C6H14N2O2Si (P-1): calculated and measured properties

Volume
- calculated, r2SCAN+rVV10: 9.27 Å³/atom
- lab: 10.12 Å³/atom (194 K, diffraction)